Computed values

According to PBE0, YRh3C [Pm-3m] has a calculated band gap of 0.0 eV. At the DFT-HSE06 level, Mg3Sn2O5 [Immm] (remark: doubtful: the step to a band edge, which was taken from another method's bands, may not hold here) shows a calculated band gap of 0.0 eV. At the DFT (LDA) level, SrTiPt2Ga2 [Imm2] (external pressure of 2 GPa) shows a calculated band gap of 0.0 eV. At the DFT-r2SCAN level, ordered W1.5Mo0.5IrCu [Pm] (+3% biaxial strain parallel to (010)) shows a calculated band gap of 0.0 eV. According to DFT-PBEsol, ordered TiSi0.75Ge0.25 [Pmmm] has a calculated band gap of 0.0 eV. According to DFT-PBE, a nanosheet of Zr2SnPtSe8 has a calculated band gap of 0.4 eV. In the lab, S (Fddd) shows a band gap of 2.65 eV (direct). At the rev-vdW-DF2 level, S [P3221] shows a calculated band gap of 1.7 eV. At the DFT-HSE06 level, GeSi2 [C2/c] shows a calculated band gap of 1.0 eV. At the DFT-PBEsol level, Y2ZrNb [Pmm2] shows a calculated band gap of 0.0 eV. Experimentally, WMoS2Se2 (alloy, P63/mmc) has an optical gap of 1.74 eV (nanostructure, UV-Vis absorbance). According to PBE+D3(BJ), WMoS2Se2 [P-6m2] (-4.5% biaxial strain in the (0001) plane) has a calculated band gap of 0.8 eV. According to HSE06@PBE, Sn2OH2 [C2/m] (-1.5% biaxial strain parallel to (010)) has a calculated band gap of 0.7 eV. At the PBE0@PBE level, PHF2 [P212121] (+2% biaxial strain parallel to (001)) shows a calculated band gap of 5.1 eV. At the DFT-HSE06 level, ordered SrZr0.5Ti0.5O3 [P4/mmm] shows a calculated band gap of 3.9 eV. At the DFT-r2SCAN level, Ta2HfMoSe8 [P3m1] shows a calculated band gap of 0.0 eV. In the lab, MgO (Fm-3m) shows a band gap of 7.8 eV (direct). At the r²SCAN+D3(BJ) level, MgO [Fm-3m] shows a calculated band gap of 5.8 eV. At the r²SCAN+rVV10 level, Co3NiSi8 [C2/m] (-3.6% axial strain along [001] at fixed cross-section) shows a calculated band gap of 0.0 eV.